formula	symmetry	method	remark	mean atomic volume [Å³ per atom]	expt.
ZnCdCl4	C2/m	MACE-MPA-0+D3(BJ) (machine-learned potential)	-	23	-
KLaTi2O6	I-42m	PBEsol	-	12	-
ilmenite lithium niobate	-	CHGNet 0.3.0+D3(BJ) (machine-learned potential)	-	11	volume 11.26 Å³/atom (diffraction)
SnSe2 (tin diselenide)	Fdd2	LDA	-	29	SnSe2 (P-3m1): volume 25.73 Å³/atom (diffraction)
rocksalt sodium bromide	Fm-3m	PBE	-	27	volume 26.65 Å³/atom (305 K, diffraction)
Ca2SiCO6	R32	PBE+D3	-	13	-
AlInN2	P3m1	PBEsol	-	13	-
Al9Mo2TaTi4	Pmmm	MACE-MPA-0 (machine-learned potential)	-	16	-
ZnMg2O3	Immm	r2SCAN	-	9	-
GaInSe2	Cm	PBEsol+D3	doubtful: it relaxed to a cell whose proportions differ from the given one's by over 8%	24	-
MoP (molybdenum phosphide)	P-6m2	PET-OMat-S (machine-learned potential)	-	14	volume 14.35 Å³/atom (diffraction)
SnTiS4	Imma	PET-OMat-S (machine-learned potential)	-	22	-
W2SiGe3	Amm2	PET-MAD-S 1.6 (machine-learned potential)	-	15	-
ScGe2SbSe5	P3m1	rev-vdW-DF2	-	24	-
Ti2GeSi3	C2	PBEsol	-	14	-
Si3GeC2	Cc	PET-OMat-S (machine-learned potential)	-	13	-
V5S4	I4/m	PBEsol	-	14	volume 14.47 Å³/atom (diffraction)
PtCu3	Pm-3m	MEAM (force field)	-	13	-
Zn3Cd2S3Se2	R3m	LDA	-	22	-
CrTiCl6	R3	rev-vdW-DF2	-	23	-
wulfenite (lead molybdate)	-	PBEsol	-	15	volume 14.88 Å³/atom (diffraction)
KMgZn3AsO3	Amm2	SevenNet-0 (machine-learned potential)	-	18	-
SnPbS2	Amm2	PET-OMAD-S (machine-learned potential)	-	24	-
LaYAl2O6	R32	SevenNet-0 (machine-learned potential)	-	11	-
Ga4AsP3	P-43m	PBE	-	22	-
beta-gallium selenide	P6_3/mmc	PBE+D3(BJ)	-	25	volume 24.24 Å³/atom (diffraction)
MgMnN2	I-42d	PBEsol	doubtful	11	-
Cr6HgGe	Pm-3	PBEsol	-	12	-
Co4Fe	I4/mmm	EAM (force field)	-	11	-
Si (silicon)	-	SCAN	-	20	volume 20.02 Å³/atom (diffraction)
zincblende aluminum phosphide	-	r2SCAN	-	20	-
InN (indium nitride)	-	r2SCAN	-	16	volume 15.39 Å³/atom (diffraction)